Calculated properties

crystal & space group & case & theory & remark & result & expt. \\
\hline
orthorhombic CuF$_6$Sr$_2$ & Cmce & +1% strain along [100], no Poisson relaxation & DFT-PBEsol & - & maximum spin magnetic moment on a single atom 0.700 μB; strain energy E$_s$ 0.350 meV atom⁻¹; uniaxial tensile stress (negative in compression) 1.293 GPa & - \\
CuAg5As2S8 & C2 & at 0.5 GPa & SevenNet-0 (machine-learned potential) & - & average volume per atom 22.2 Å³/atom & - \\
rhombohedral Al$_2$B$_3$N$_3$P$_2$ & R3m & - & rev-vdW-DF2 & - & average volume per atom 10.3 Å³/atom & - \\
tetragonal O$_6$Pb$_2$SnTi & P4/mmm & - & SevenNet-0+D3(BJ) (machine-learned potential) & - & E$_{form}$ -1.94 eV/atom & - \\
cubic Cl$_6$GaW & F$\bar{4}$3m & - & vdW-DF3-opt1 & - & electronic DOS in a window of about ±0.2 eV centered on the Fermi energy 0.859 states/eV per atom & - \\
InAl2B2As5 & P1 & P1 order with 50% unlike pairs & DFT-PBEsol & - & E$_{form}$ -0.04 eV/atom & - \\
9R-BaGeO$_3$ & R$\bar{3}$m & - & DFT-PBEsol & - & Θ$_D$ (elastic) 457.4 K & - \\
C2N2S3 & Pnma & - & HSE12s & - & CBM effective mass 0.90 mₑ & - \\
tetragonal Co$_2$MnPdRu$_2$ & P4mm & in the MnFe$_2$PdCo$_2$ lattice & r2SCAN+rVV10 & doubtful: it relaxed to a cell whose proportions differ from the given one's by over 8% & total magnetic moment per atom 1.92 Bohr magnetons per atom & - \\
tetragonal CoLaSn$_6$ & P4/mmm & at 1 gigapascals & DFT-r2SCAN & - & electronic DOS in a window of about ±0.2 eV centered on the Fermi energy 0.781 states/eV per atom & - \\
trigonal AlCu$_3$GaHf$_2$Ni & P3m1 & - & OFR2 & - & electronic DOS in a window of about ±0.4 eV centered on the Fermi energy 0.425 states/eV per atom & - \\
triclinic C$_7$H$_{10}$O$_5$ & P1 & - & BEEF-vdW & doubtful & CBM effective mass 5.73 mₑ & - \\
V8Ru3Pd & P4/mmm & - & DFT-PBEsol & - & C13 175.4 GPa; C33 337.1 GPa; C44 85.27 GPa; maximum spin magnetic moment on a single atom 0.235 μB; VRH Poisson's ratio 0.343; isotropic aggregate V$_P$ 6.377 km/s & - \\
orthorhombic Cd$_2$MgTe$_4$Zn & Pmm2 & - & vdW-DF3-opt2 & - & calculated energy band gap 1.02 eV & - \\
tetragonal LaRu$_2$Zr$_2$ & I4/mmm & - & DFT-PBEsol & - & calculated energy band gap 0.00 eV & - \\
hexagonal BrCu$_2$N & P$\bar{6}$m2 & - & DFT-PBEsol & - & calculated energy band gap 0.00 eV & - \\
cubic Ge$_4$SeTe$_3$ & Pm$\bar{3}$m & - & DFT-PBEsol & - & bulk modulus B$_0$ 57 GPa & - \\
tetragonal N$_4$Ti$_5$ & I4/m & - & DFT (LDA) & doubtful: it includes the strain energy of another functional's geometry & E$_{form}$ -2.03 eV/atom & - \\
tetragonal CuO$_4$Sn$_3$ & P4mm & -2% (001) biaxial strain & rev-vdW-DF2 & - & average volume per atom 16.4 Å³/atom & - \\
rhombohedral Bi$_2$Se$_2$Te & R3m & +3% (0001) biaxial strain, out-of-plane dimension fixed & PBE0 & - & calculated energy band gap 1.33 eV & unstrained Bi2Se2Te (alloy, R-3m): band gap = 0.25 eV (ARPES at 10-80 K) \\
alpha-cristobalite GeO2 & P41212 & - & DFT-r2SCAN & - & average volume per atom 14.7 Å³/atom & GeO2 (P42/mnm): volume = 9.26 Å³/atom (diffraction) \\
C14H24Sn2 & C2/m & - & PBEsol0 & - & calculated direct gap E$_g$,dir 6.508 eV & - \\
Y2Ru2O7 & Fd-3m & -1% uniaxial strain along [001] & PET-OMat-S (machine-learned potential) & - & average volume per atom 12.0 Å³/atom & - \\
trigonal BePb$_5$S$_3$Se$_3$ & P3m1 & - & PET-MAD-S 1.6 (machine-learned potential) & - & average volume per atom 32.5 Å³/atom & - \\
orthorhombic C$_4$NiSc$_2$ & Ibam & - & BEEF-vdW & - & electronic DOS in a window of about ±0.4 eV centered on the Fermi energy 0.273 states/eV per atom & - \\
tetragonal CoPbS$_2$ & P4/nmm & - & DFT-r2SCAN & - & total magnetic moment per atom 0.42 Bohr magnetons per atom & - \\
hexagonal KPSn & P6$_3$mc & - & HSE06@PBE & - & calculated direct gap E$_g$,dir 1.376 eV & - \\
cubic AlMn & Pm$\bar{3}$m & +1% (110) biaxial strain, out-of-plane dimension fixed & DFT-PBEsol & - & total magnetic moment per atom 0.94 Bohr magnetons per atom & - \\
orthorhombic MgPb$_4$Te$_7$Zn$_2$ & Imm2 & - & MACE-MPA-0 (machine-learned potential) & - & average volume per atom 40.5 Å³/atom & - \\
monoclinic Hf$_2$Se$_4$TaTe$_2$ & C2/m & - & DFT (LDA) & - & electronic DOS in a window of about ±0.2 eV centered on the Fermi energy 0.395 states/eV per atom & - \\
tetragonal AlCo$_2$Zr & P4/mmm & P4/mmm-ordered, unlike-pair fraction 67% & DFT-HSE06 & doubtful: it includes the strain energy of another functional's geometry & ΔE relative to the Fm$\bar{3}$m configuration 96.91 meV atom⁻¹ & - \\
Cr3Ir4 & I4/mmm & - & PET-OMat-S (machine-learned potential) & - & E$_{form}$ -0.09 eV/atom & - \\